DFT results

At the r2SCAN+U level, NiMnP2O7 [C2] shows a volume of 10.9 Å³ per atom.

At the HSE level, InNaSi2O6 pyroxene shows a volume of 11.7 Å³ per atom. In experiments on it, the volume is 11.59 Å³/atom (diffraction).

At the r2SCAN+rVV10 level, Be3N2 [Ia-3] shows a volume of 6.7 Å³ per atom. In experiments on it, the volume is 6.75 Å³/atom (diffraction).

At the HSE level, monoclinic Zn2Ge2AsP3 [C2, #5] shows a volume of 20.7 Å³ per atom.

At the HSE06+D3 level, Si shows a volume of 19.6 Å³ per atom. Experimentally, it has a volume of 20.02 Å³/atom (298 K, diffraction).

According to HSE, orthorhombic ZnCd2Se3 [Imm2, #44] has a volume of 26.9 Å³ per atom.

At the GGA-PBEsol level, cubic PtSbTe [P213, #198] shows a volume of 23.3 Å³ per atom.

According to r2SCANh, Rb3GaO3 [C2/m] has a volume of 19.9 Å³ per atom.

At the r²SCAN level, monoclinic CdAuPd4 [C2/m, #12] shows a volume of 15.9 Å³ per atom.

According to r2SCAN+rVV10, hexagonal GaNiTi [P-62m, #189] has a volume of 13.5 Å³ per atom. Experiment gives GaNiTi (P-62m) a volume of 14.08 Å³/atom (diffraction).

At the rev-vdW-DF2 level, CuPN2 [I-42d] shows a volume of 9.7 Å³ per atom.

At the r²SCAN level, orthorhombic InBiTe [Pnma, #62] shows a volume of 36.2 Å³ per atom.

According to r²SCAN, HfTiN [I41md] has a volume of 14.2 Å³ per atom.

At the r²SCAN level, NaAlO2 [Pna21] shows a volume of 12.2 Å³ per atom.

According to r²SCAN, tetragonal Rh2Mg4La [P42/mnm, #136] has a volume of 20.4 Å³ per atom.

At the r²SCAN level, orthorhombic Sc3SiSe2 [Immm, #71] shows a volume of 20.5 Å³ per atom.

At the r²SCAN level, hexagonal TiZr2N [P63/mmc, #194] shows a volume of 16.8 Å³ per atom.

At the r2SCAN+rVV10 level, trigonal Ga2MgH2F6 [P-3m1, #164] shows a volume of 14.0 Å³ per atom.

According to r2SCAN+U, triclinic MgCrVP2O10H2 [P-1, #2] has a volume of 10.3 Å³ per atom.

According to r2SCAN+rVV10, TaO(AsO4) [Pnma] has a volume of 15.7 Å³ per atom.

According to HSE06+D3, orthorhombic GaZn2O2N [Cmc21, #36] has a volume of 11.5 Å³ per atom.

At the r²SCAN level, hexagonal NiMn3 [P63/mmc, #194] shows a volume of 13.0 Å³ per atom.

According to r²SCAN, rhombohedral GaLaO3 [R-3c, #167] has a volume of 11.8 Å³ per atom. Experiment gives it a volume of 11.91 Å³/atom (diffraction).

According to r²SCAN, tetragonal GaMg2CuTe4 [I-42m, #121] has a volume of 30.5 Å³ per atom.

According to r²SCAN, orthorhombic OsLaO3 [Pnma, #62] has a volume of 12.6 Å³ per atom.

According to r2SCAN+rVV10, tetragonal MoSc2O6 [P42/mnm, #136] has a volume of 11.6 Å³ per atom.

At the r²SCAN level, tetragonal Hg10Pt3Cs4 [I4/mmm, #139] shows a volume of 34.4 Å³ per atom.

At the r²SCAN level, monoclinic ZrMg2O4 [C2/m, #12] shows a volume of 12.9 Å³ per atom.

According to r²SCAN, orthorhombic AlMoHf [Amm2, #38] has a volume of 17.5 Å³ per atom.

At the r²SCAN level, orthorhombic Ga5Ir2Sc5 [Immm, #71] shows a volume of 18.0 Å³ per atom.

According to r2SCAN+rVV10, orthorhombic Bi2Te3 [Pnma, #62] has a volume of 35.1 Å³ per atom. Experimentally, Bi2Te3 (R-3m) has a volume of 33.87 Å³/atom (diffraction).

At the r²SCAN level, monoclinic Sc2Si2O7 [P21/c, #14] shows a volume of 11.7 Å³ per atom. As measured, Sc2Si2O7 (C2/m) has a volume of 11.47 Å³/atom (diffraction).